fluorite-type silica was studied in GGA-PBEsol, where its relative total energy (P3121 phase taken as zero) equals 1085 meV/atom. Within LAK, Zn3Cd3SSe5 in P3m1, no. 156 is found to have a me* of 0.15 m_0. Within GGA-PBEsol, ordered In0.25Al0.75N in Cm, no. 8 ([001] axis strained uniaxially by -1%) is found to have a strain energy Es of 0.948 meV/atom and a uniaxial tensile stress (negative in compression) of -2.506 GPa. In7P6As in Imm2 (-0.5% uniaxial strain along [001]) was studied in GGA-PBE, where its unit cell dimension a equals 4.243 Å, its length of lattice vector b equals 29.69 Å, its c equals 5.952 Å, its density equals 4.716 g/cc, its mean NN distance equals 2.583 Å and its shortest P–neighbor distance in the first coordination shell equals 2.574 Å. Within rev-vdW-DF2, TlI-type silver chloride is found to have a cell volume per atom of 20.1 Å^3/atom. Experimentally, AgCl (Fm-3m) has a volume of 21.33 Å³/atom (diffraction). Within GGA-PBEsol, α-germanium telluride (-2% (0001) biaxial strain) is found to have a wavenumber of the lowest-lying optical phonon at the Brillouin zone centre (negative if imaginary) of 94.82 cm^-1. NiCoGeSi in Pmc21, no. 26 ([100] axis strained uniaxially by +3%) was studied in GGA-PBE, where its density of electronic states g(E) within roughly 0.2 eV on either side of the Fermi level equals 0.312 states/eV per atom, its strain energy Es equals 0.891 meV/atom and its uniaxial tensile stress (negative in compression) equals 1.132 GPa. Within rev-vdW-DF2, ScGe2InTe5 in P3m1, no. 156 is found to have a cell volume per atom of 29.0 Å^3/atom. Within SevenNet-0+D3(BJ) (machine-learned potential), ZnSnO2 in Cm, no. 8 is found to have a cell volume per atom of 16.1 Å^3/atom. Within r²SCAN, V2InAgO6 in P4/mmm, no. 123 (at 16 GPa) (remark: doubtful) is found to have a largest on-site spin moment of 0.701 Bohr magnetons. A 2D sheet of ReMoS2Se2 (+3% in-plane uniaxial strain perpendicular to the shortest lattice vector) was studied in PET-MAD-S 1.6 (machine-learned potential), where its strain energy Es equals 4.890 meV/atom and its uniaxial stress (tension positive) equals 1.809 N/m. ZrHf2CN2 in P-3m1, no. 164 ([0001] axis strained uniaxially by +3%) was studied in revPBE, where its density of electronic states g(E) within roughly 0.2 eV on either side of the Fermi level equals 0.265 states/eV per atom. W2MoSi6 in C2/m (-0.75% biaxial strain in the (001) plane) was studied in GGA-PBEsol, where its unit cell dimension a equals 8.392 Å, its length of lattice vector b equals 3.181 Å, its c equals 9.629 Å, its density equals 8.814 g/cc, its mean NN distance equals 2.579 Å and its shortest Mo–neighbor distance in the first coordination shell equals 2.591 Å. A 2D sheet of SnTaSe4 was studied in GGA-PBE, where its work function φ equals 5.21 eV. Within r²SCAN, In2Ga4As5Sb in P3m1 (+2% uniaxial strain along [11-20], other dimensions held) is found to have a mean NN distance of 2.530 Å, a shortest In–neighbor distance in the first coordination shell of 2.607 Å and a longest In bond length in the first coordination shell of 2.734 Å. potassium tetrafluoroargentate(II) in I4/mmm, no. 139 (+1.5% (110) biaxial strain) was studied in r²SCAN, where its cell volume per atom equals 17.6 Å^3/atom. When unstrained K2AgF4 (Cmce) is measured, the volume is 17.95 Å³/atom (200 K, diffraction). Within GGA-PBE, B4NP3 in Pmm2, no. 25 (at the lattice parameters of B4NAs3) is found to have a theoretical Eg of 0.93 eV. Within MACE-MPA-0 (machine-learned potential), Ta2Al3C4 in P63/mmc is found to have a cell volume per atom of 11.3 Å^3/atom. Within SevenNet-l3i5 (machine-learned potential), ZnPtSr in Ima2, no. 46 (+0.8% (001) biaxial strain) is found to have a strain energy Es of 0.788 meV/atom and a mean in-plane stress (negative in compression) of 0.698 GPa. Within PET-OMat-S (machine-learned potential), ZnAg3 in Pm-3m, no. 221 is found to have a wavenumber of the lowest-lying optical phonon at the Brillouin zone centre (negative if imaginary) of 93.57 cm^-1. Nb2Ti2CN3 in Pmmm, no. 47 (-1% (100) biaxial strain) was studied in GGA-PBEsol, where its unit cell dimension a equals 3.075 Å, its length of lattice vector b equals 4.267 Å, its c equals 6.073 Å, its density equals 6.993 g/cc, its mean NN distance equals 2.134 Å and its shortest Nb–neighbor distance in the first coordination shell equals 2.133 Å. B2 ZrRu in Pm-3m was studied in GGA-PBE, where its cell volume per atom equals 17.5 Å^3/atom. Measurements on ZrRu (Pm-3m) find a volume of 17.21 Å³/atom (diffraction). SrMgHfTiO6 in Pmm2 was studied in GGA-PBEsol, where its cell volume per atom equals 13.0 Å^3/atom. Mo2W2SeTe7 in Pm, no. 6 was studied in rev-vdW-DF2, where its cell volume per atom equals 24.9 Å^3/atom.